Simulation summary

| Crystal | Space group | Case | experimental value | Theory | Remark | Result |
|---|---|---|---|---|---|---|
| RhGe4 | P3121 | - | - | WC | - | D(E) averaged from about 0.4 eV below to about 0.4 eV above EF 0.265 states/eV per atom |
| powellite (CaMoO4) | - | substitutional scandium on the calcium site (Sc_Ca), 1/8 substitution | undoped CaMoO4 (I41/a): band gap = 3.87 eV (powder, optical band gap) | HSE06 | - | theoretical maximum gap around the Fermi energy 3.969 eV; theoretical energy gap between occupied and unoccupied states 0.000 eV; total spin moment per cell 1 Bohr magnetons; largest local magnetic moment (spin contribution) 0.242 Bohr magnetons |
| Mg2CdHgZn4Te8 | No. 38 | - | - | PBEsol | - | electron effective mass 0.09 m_0 |
| θ-MnN | - | substitutional vanadium on the manganese site, 1/16 substitution | - | PBEsol | doubtful | total spin moment per cell 1.61 Bohr magnetons |
| Ta4Al5 | No. 139 | (110) face, thickness t = 12.5 Å | - | r2SCAN | - | D(E) averaged from about 0.2 eV below to about 0.2 eV above EF 0.433 states/eV per atom |
| SrCa2TeO6 | No. 148 | neutral strontium vacancy defect (Vac_Sr), calculated in a cell of 40 atoms | - | r2SCAN | - | total spin moment per cell 2 Bohr magnetons; largest local magnetic moment (spin contribution) 0.298 Bohr magnetons |
| Pd13Te3 | No. 227 | substitutional bromine on the tellurium site (Br_Te) (site 2 of 2), 1/6 substitution | - | optB88-vdW | doubtful: it includes the strain energy of another functional's geometry | energy of substitution 1.3 eV |
| Mg2Pd3Sb | - | (11-20) slab, ~9 Å thick, indexed on the ordered crystal's axes, outermost Mg replaced by Li | - | r2SCAN | - | theoretical band gap 0.0 eV |